DFT results

PBEsol gives the (061) surface of orthorhombic TiNb2 in Cmcm a surface energy γ of 2.3 J m-2.
r²SCAN predicts that Ir4Al3Si in I4/mmm has an rms electron velocity at the Fermi level of 10.35 10⁵ m/s, a ħω_p,a of 5.25 eV, a ħω_p,b of 5.25 eV and a plasma frequency along the c axis of 8.34 eV.
r²SCAN predicts that B2 TiFe has an atomic volume of 13 Å^3/atom. In the lab, TiFe (Pm-3m) shows a volume of 13.18 Å³/atom (diffraction).
r²SCAN predicts that Pr15YI16O80 in C2 has an atomic volume of 15 Å^3/atom.
r2SCAN+rVV10 gives orthorhombic LaGaBiSb in C222_1 an atomic volume of 29 Å^3/atom.
r²SCAN gives rhombohedral PbInO2 in R-3m a shear elastic modulus of 38 GPa and a Young's modulus of 103 GPa.
r2SCAN+rVV10 gives monoclinic Al3AsTe3 in Cm a bulk elastic modulus of 44 GPa.
r²SCAN gives Hf4GeSb7 in Pm an E_f of -0.5 eV/atom.
r²SCAN gives tetragonal FeCo4Al3 in P4/mmm a density ρ of 6.81 g/cm3, a decomposition energy (negative if stable) of 21 meV per atom, an atomisation energy per atom of 4.73 eV/atom and a density of states at the Fermi level of 0.23 per eV per atom.
r2SCAN, harmonic predicts that Hf5Al3N in P63/mcm has a r2SCAN frequency of the lowest optical mode at Γ (negative values denote imaginary frequencies) of -26 cm⁻¹, a highest zone-centre mode frequency from r²SCAN, neglecting LO–TO splitting of 579 cm⁻¹, a lowest r2SCAN phonon frequency at zone-boundary points q = G/2 (negative if imaginary) of 14 cm⁻¹, a most negative vibrational frequency with the r2SCAN meta-GGA (0 if all frequencies are real) of -26 cm⁻¹ and a highest r2SCAN phonon frequency of 579 cm⁻¹.
r²SCAN predicts that tetragonal Fe3Al4 in I4/mmm has a density ρ of 5.14 g/cm3, a decomposition energy (negative if stable) of 55 meV per atom, an atomisation energy per atom of 4.25 eV/atom and a density of states at the Fermi level of 0.38 per eV per atom.
r²SCAN gives monoclinic Ca3Ga2P4 in C2/c a theoretical min. direct gap of 1.41 eV.
r2SCAN+U gives double perovskite Ca2CoTeO6 a net magnetization of 0.0 μ_B/atom.
r²SCAN predicts that the (21-30) surface of hexagonal Gd2Sn in P6_3/mmc has a surface energy γ of 1.0 J m-2.
r²SCAN predicts that hexagonal PrYAl6 in P-6m2 has a relative area of the {0001} form in the equilibrium morphology of 2.6 %.
r²SCAN gives the (100) surface of weberite-type Ag2Te2O7 an E_vac − E_VBM of 5.2 eV.
r²SCAN gives tetragonal Mg3Si2 in P4/mbm a density ρ of 2.25 g/cm3, a decomposition energy (negative if stable) of 125 meV per atom, an atomisation energy per atom of 2.95 eV/atom and a density of states at the Fermi level of 0.23 per eV per atom.
r2SCAN+rVV10 predicts that monoclinic MgRh2Te4 in C2/m (spin-paired calculation) has an E_f of -0.4 eV/atom.
r²SCAN predicts that the (111) surface of L12 CoPt3 (remark: on (111), O next to Co and Pt, H to Pt) has a dissociative chemisorption energy of H2O with fragments on neighbouring sites at the r²SCAN level of -0.03 eV.
r2SCAN+rVV10 gives Ca5UN5 in C2/m a bulk elastic modulus of 107 GPa.
r²SCAN predicts that the (110) surface of L12 MgAg3 in Pm-3m has a surface energy γ of 1.1 J m-2.
HSE06 predicts that monoclinic CaWO4 in C2/c has a theoretical min. direct gap of 5.12 eV.
r²SCAN predicts that cubic Gd3CdO in Pm-3m has a density ρ of 8.78 g/cm3, a decomposition energy (negative if stable) of 31 meV per atom, an atomisation energy per atom of 4.57 eV/atom and a density of states at the Fermi level of 0.50 per eV per atom.
DD-RSH-CAM gives orthorhombic Ba2WO5 in Pnma a theoretical Eg (DD-RSH-CAM) of 5.47 eV. In the lab, it shows a band gap of 3.9 eV (powder, UV-vis diffuse reflectance).
r²SCAN gives orthorhombic Y3Rh in Pnma a net magnetization of 0.1 μ_B/atom.
r²SCAN gives triclinic AgIr7N16 in P1 an E_f of 0.4 eV/atom.
r²SCAN predicts that the (101) surface of orthorhombic NaCN2H in Pbcm has a surface energy γ of 0.3 J m-2.
r2SCAN+rVV10 predicts that the (0001) surface of SrCu in P63/mmc has a WF of 2.8 eV.
PBEsol predicts that monoclinic Ti8Si in C2/m has a shear elastic modulus of 63 GPa and a Young's modulus of 163 GPa.
r²SCAN gives hexagonal ZrO2 in P6_222 (spin-paired calculation) an E_f of -3.3 eV/atom. Measurements on ZrO2 (phase not stated) find a formation enthalpy of -1098.2 kJ/mol.
r²SCAN predicts that the (010) surface of monoclinic Mg8Hg4Zn4TeS15 in Cm has a surface energy γ of 0.6 J m-2.
r²SCAN predicts that the (100) surface of tetragonal PrRh2Zn4 in P4_2/mnm has a WF of 3.4 eV.